Simulation summary

PET-OMAD-S (machine-learned potential) run on Au1 Pd3 Sn6 (space group R-3m, no. 166) finished: volume per atom = 22 Å3/atom
r²SCAN run on LaScO3 (space group R-3c) finished: volume per atom = 13 Å3/atom [measured: LaScO3 (Pnma): volume 13.31 Å³/atom (diffraction)]
DFT-LDA run on Bi2 Cd2 Na1 Rb1 (space group P4mm, no. 99) finished: volume per atom = 31 Å3/atom
GGA-PBEsol run on In2 La6 N1 (space group Fm-3m, no. 225) finished: volume per atom = 29 Å3/atom
r²SCAN run on Ag1 Ca1 Sb1 (space group Pnma, no. 62) finished: volume per atom = 25 Å3/atom [measured: volume 24.75 Å³/atom (diffraction)]
GGA-PBEsol run on Ag2 As1 Ba2 Sb1 (space group Amm2, no. 38) finished: volume per atom = 29 Å3/atom
GGA-PBEsol run on Ba2 Cu1 Zn1 (space group P63/mmc, no. 194) finished: volume per atom = 35 Å3/atom
r²SCAN run on GaAl5P3Sb3 (space group Pmm2) finished: volume per atom = 25 Å3/atom
CHGNet 0.3.0 (machine-learned potential) run on Ce1 I4 Sr1 (space group C2/c, no. 15) finished: volume per atom = 40 Å3/atom [measured: volume 38.24 Å³/atom (diffraction)]
DFT-LDA run on Hg1 Se2 Tl2 (space group Pbam, no. 55) finished: volume per atom = 27 Å3/atom
SevenNet-l3i5 (machine-learned potential) run on Mn6AlGa2B6 (space group C2/m) finished: volume per atom = 9 Å3/atom
PET-OMAD-S (machine-learned potential) run on rock-salt NaCl (space group Fm-3m, no. 225) finished: volume per atom = 22 Å3/atom [measured: volume 22.43 Å³/atom (diffraction)]
r²SCAN+D3(BJ) run on Au1 In3 Zr4 (space group P4/mmm, no. 123) finished: volume per atom = 21 Å3/atom
PET-OMAD-S (machine-learned potential) run on Hf2NbWC3 (space group P-1) finished: volume per atom = 13 Å3/atom
HSE run on MnGeO3 (space group C2/c) (remark: not the ground state) finished: volume per atom = 12 Å3/atom [measured: MnGeO3 (Pbca): volume 12.07 Å³/atom (diffraction)]
PET-OMat-S (machine-learned potential) run on Ta6Ir5Ru3Al2 (space group I4mm) finished: volume per atom = 16 Å3/atom
PET-OMat-S (machine-learned potential) run on FePt4Ni3 (space group I4/mmm) finished: volume per atom = 13 Å3/atom
HSE run on Ir3Rh3TiAl (space group Fmmm) finished: volume per atom = 14 Å3/atom
r²SCAN run on Hf3ZrC2N2 (space group C2/m) finished: volume per atom = 12 Å3/atom
HSE run on Ru2InPb3 (space group Fmmm) finished: volume per atom = 23 Å3/atom
r²SCAN run on Al4 As1 P3 (space group P3m1, no. 156) finished: volume per atom = 21 Å3/atom
HSE run on Ca2 Se4 Sn1 (space group Pbam, no. 55) finished: volume per atom = 26 Å3/atom
PET-MAD-S 1.6 (machine-learned potential) run on Rh2 Ta1 Zn1 (space group I4/mmm, no. 139) finished: volume per atom = 15 Å3/atom
PET-OMAD-S (machine-learned potential) run on Al1 Ta1 Y1 (space group P4/nmm, no. 129) finished: volume per atom = 22 Å3/atom